Formula, Symmetry, Case, Theory, Result, lab value
CrTiZrN3, Imm2, under biaxial strain of +1% in the (001) plane, DFT (PBE), a-axis length 3.104 Å; b lattice parameter 4.440 Å; cell parameter along the c axis 9.095 Å; volumetric mass density 6.176 g cm⁻³; average distance from each atom to its closest neighbor 2.119 Å; smallest first-neighbour distance of chromium 2.082 Å, -
Sr3V2O6, C2/m, -, PBE+U, a-axis length 20.63 Å; b lattice parameter 3.901 Å; cell parameter along the c axis 4.055 Å; conventional-cell β 101.1 °, -
α-germanium telluride, R3m, -, DFT (PBEsol), a-axis length 4.157 Å; cell parameter along the c axis 10.41 Å; volumetric mass density 6.401 g cm⁻³; average distance from each atom to its closest neighbor 2.835 Å, "a = 4.173, c = 10.691 Å (300 K, diffraction), density 6.18 g/cm³ (rhombohedral, 300 K)"
Pd5CdSe, P4/mmm, -, DFT (PBEsol), a-axis length 3.997 Å; cell parameter along the c axis 6.985 Å; volumetric mass density 10.77 g cm⁻³; average distance from each atom to its closest neighbor 2.591 Å, "a = 4.006, c = 7.005 Å (powder XRD)"